| Crystal | Space group | System | experiment | Functional | Mean atomic volume [Å3/atom] |
|---|---|---|---|---|---|
| ScGa2AlO6 | R3, #146 | [11-20] axis strained uniaxially by +0.5% | - | MACE-MPA-0 (machine-learned potential) | 10 |
| antiperovskite Ca3PbO | - | [110] axis strained uniaxially by +2% | unstrained Ca3PbO (Pm-3m): volume 22.77 Å³/atom (diffraction) | AM05 | 23 |